Calculated properties

- GaAl<sub>5</sub>NP<sub>3</sub>As<sub>2</sub> [Pm, monoclinic]: PET-OMAD-S (machine-learned potential) modulus of rigidity (Hill average) 39.11 GPa, Hill Young's modulus E<sub>H</sub> 101.3 GPa, isotropic Poisson ratio (VRH) 0.295, calculated Vickers hardness (empirical relation) 5.905 GPa, longitudinal wave velocity of the polycrystalline aggregate 6.358 km s⁻¹, aggregate shear-wave velocity V<sub>S</sub> 3.426 km s⁻¹
- AlIn<sub>2</sub>Sb<sub>2</sub>As [P3m1, trigonal]: BEEF-vdW volume per atom 32.6 Å3/atom
- AuCeGe [P6<sub>3</sub>mc, hexagonal], -2.4% (11-20) biaxial strain: GGA-PBEsol net magnetic moment μ 0.33 μB per atom
- GaZn<sub>3</sub>In<sub>4</sub>Zr<sub>8</sub> [I4/mmm, tetragonal]: PET-OMat-S (machine-learned potential) (remark: without LO-TO splitting) highest Γ-point phonon frequency 227 1/cm
- AlScPt2Ga2 [P-3m1]: LDA density of states N(E) averaged over approximately E<sub>F</sub> ± 0.2 eV 0.415 states/eV per atom
- Al<sub>2</sub>TiSr<sub>3</sub>O<sub>9</sub> [P-3m1, trigonal]: vdW-DF3-opt1 density of states N(E) averaged over approximately E<sub>F</sub> ± 0.4 eV 0.564 states/eV per atom
- AuSn [P4/mmm]: GGA-PBEsol volume per atom 21.2 Å3/atom [measured: AuSn (P63/mmc): volume = 22.35 Å³/atom (diffraction)]
- InRu<sub>4</sub>Zr<sub>5</sub> [P4/mmm, tetragonal], uniaxial strain ∥ [100]: -2.4%: r²SCAN volume per atom 18.2 Å3/atom
- Al<sub>4</sub>NiLu<sub>2</sub>Si<sub>2</sub> [I4/mmm, tetragonal]: WC density of states N(E) averaged over approximately E<sub>F</sub> ± 0.2 eV 0.320 states/eV per atom
- NbZr<sub>2</sub>ScC<sub>4</sub> [Imma, orthorhombic]: PET-OMAD-S (machine-learned potential) ΔE<sub>f</sub> -0.77 eV per atom
- Co<sub>2</sub>CrGe [P4/mmm, tetragonal], +1.6% (110) biaxial strain: r²SCAN net magnetic moment μ 1.00 μB per atom
- LaCdPS [R-3m]: HSE calculated minimum vertical band gap 1.438 eV